{"formula": "Mg2CdZnS4", "sg": "R3m", "case": "Sb replacing S (next to 1 Mg and 3 Zn), 1 in 16", "xc": "MS2", "remark": "doubtful: the moment doesn't fit the electron count, so bands are partly filled on this k-mesh", "M_tot per cell [μ_B]": 0.768, "highest spin magnetic moment among all atomic sites [μ_B]": 0.191}
{"formula": "TiNiSi4", "sg": "R-3m", "case": "(11-20) surface, 7.3 Å film", "xc": "PET-OMat-S (machine-learned potential)", "surface energy σ [J/m2]": 1.41}
{"formula": "ZrMoN2", "sg": "P-6m2", "case": "Hf replacing Zr, 25% Hf", "xc": "DFT (PBEsol)", "D(E) averaged from about 0.4 eV below to about 0.4 eV above EF [states/eV per atom]": 0.528}
{"formula": "VSiC2", "sg": "P3m1", "case": "neutral vanadium vacancy (site 1 of 2), 32-atom cell", "xc": "DFT (PBE)", "remark": "doubtful: the average over energy may be far from the value at the Fermi level itself, and can even change the other way", "D(E) averaged from about 0.4 eV below to about 0.4 eV above EF [states/eV per atom]": 0.394}
{"formula": "InGaAlAs3", "case": "(10-10)-oriented film, about 7 Å thick (on the ordered crystal's own axes), with Sb for the outermost As", "xc": "HSE03", "conduction band minimum below the vacuum level [eV]": 3.66}
{"formula": "rock-salt ZrN", "sg": "Fm-3m", "experiment": "volume 11.99 Å³/atom (diffraction)", "xc": "r2SCAN+D3(BJ)-ATM", "volume per atom [Å³/atom]": 12.0}
{"formula": "CuPt-type GaAs0.5Sb0.5", "case": "Hg replacing Ga (next to 3 As and 1 Sb), 1 in 14", "xc": "DFT (r2SCAN)", "substitutional energy [eV]": 1.03}
{"formula": "BiRuO3", "sg": "R3c", "xc": "MACE-MPA-0 (machine-learned potential)", "C44 [GPa]": 48.16}